Computed values

monazite-type cerium orthophosphate by revPBE → second-order elastic constant C33 109 GPa, second-order elastic constant C44 41.9 GPa, second-order elastic constant C66 41.1 GPa
tetragonal Tl₆SI₄ (#128), geometry: r2SCAN-rVV10 by G0W0@HSE06 → calculated energy band gap 2.7 eV [experimental value: band gap 2.04 eV (direct)]
B2 YRh (Pm-3m) by LAK → cell parameter a 3.477 Å [experimental value: a = 3.41 Å (CsCl type, 298 K)]
RbAuI3 (C2/m), on the r2SCAN+rVV10 structure by G0W0@r2SCAN → calculated energy band gap 1.0 eV [experimental value: band gap 1.11 eV (distorted double perovskite, monoclinic, powder absorption spectroscopy)]
orthorhombic Li₂CdGeS₄ (#31) by B3LYP → volume per atom 22 Å³ per atom [experimental value: volume 21.10 Å³/atom (296 K, diffraction)]
hexagonal cadmium(II) selenide by LDA → electronic part of the relative permittivity (εel) 8.19 [experimental value: electronic permittivity 5.98 (wurtzite, directional average)]
rhombohedral perovskite caesium germanium iodide by revPBE+D3 → volume per atom 42 Å³ per atom [experimental value: volume 42.79 Å³/atom (293 K, diffraction)]
tetragonal Ba₂Cu₃O₄Cl₂ (#139) by LAK → magnetic moment 0.1 μB per atom
stibnite antimony(III) sulfide by r2SCANh → cell parameter a 11.820 Å, cell parameter along the b axis 3.828 Å, c lattice constant 11.452 Å [experimental value: a = 11.282, b = 3.83, c = 11.225 Å (diffraction, on the paper's own axes)]
orthorhombic TbMnO₃ (terbium manganite) (#62) by optB88-vdW → cell parameter a 5.887 Å, cell parameter along the b axis 7.370 Å, c lattice constant 5.268 Å [experimental value: a = 5.302, b = 5.856, c = 7.4 Å (orthorhombic distorted perovskite, 300 K, Pbnm setting, powder neutron diffraction, on the paper's own axes)]
cubic Ce₃Pd₃Bi₄ (#220) by rev-vdW-DF2 → cell parameter a 9.991 Å [experimental value: a = 10.052 Å (X-ray diffraction)]
MnP-type nickel monosilicide by revPBE+D3 → cell parameter a 5.072 Å, cell parameter along the b axis 3.333 Å, c lattice constant 5.478 Å [experimental value: a = 5.175, b = 3.332, c = 5.609 Å (diffraction, on the paper's own axes)]
C14 YOs₂ by r2SCAN, corrected for spin-orbit coupling → ΔEf -0.4 eV/atom [experimental value: formation enthalpy -74.4 kJ/mol (powder, direct synthesis calorimetry at 1473 K)]
Ca2ZnSi2O7 (P-421m) by BLYP → ΔEf -2.8 eV/atom
Tl3CuNb2Se12 (P21/c) by GGA-PBEsol → ΔEf -0.4 eV/atom
alpha-BaZn₂As₂ (#62) by r2SCAN0 → calculated direct band gap 1.60 eV
antifluorite Li2S (Fm-3m) by GGA-PBE → ΔEf -1.4 eV/atom [experimental value: formation enthalpy -440 kJ/mol (298 K, thermochemical tables)]
monoclinic NiSO₄·H₂O (#15) by r2SCAN, Reuss's bound, as under hydrostatic pressure → compression modulus 65 GPa [experimental value: bulk modulus 63.4 GPa (single crystal, single-crystal XRD in a diamond-anvil cell to 2.3 GPa)]
helvite (Be₃Mn₄Si₃O₁₂S) by HSE06 → compression modulus 122 GPa [experimental value: bulk modulus 111 GPa (helvite, single crystal, single-crystal compression)]
orthorhombic CrAs (chromium monoarsenide) (#62) by r2SCAN+D3 → Cr spin moment 2.79 μ_B, As spin moment 0.00 μ_B [experimental value: ordered moment 1.7 μB (MnP type, for Cr, double-helical magnetic order)]
cubic Co₃Al₂Si₃O₁₂ (#230) by r2SCAN+D3 (remark: D3 may have made this false) → cell parameter a 11.401 Å [experimental value: a = 11.459 Å (diffraction)]
cubic Cr₂₃C₆ (#225) by r2SCAN+D3 → Cr spin moment 2.09 μ_B
α-gallium orthoarsenate by MS2 → second-order elastic constant C33 99.3 GPa, second-order elastic constant C44 26.8 GPa, second-order elastic constant C66 18.4 GPa [experimental value: C33 103.5 GPa (single crystal, Brillouin spectroscopy), C44 30.7 GPa (single crystal, Brillouin spectroscopy), C66 19.12 GPa (single crystal, Brillouin spectroscopy)]
pyrite-type manganese ditelluride (#205) by GGA-PBE → Mn spin moment 3.19 μ_B [experimental value: ordered moment 5 μB (pyrite, for Mn)]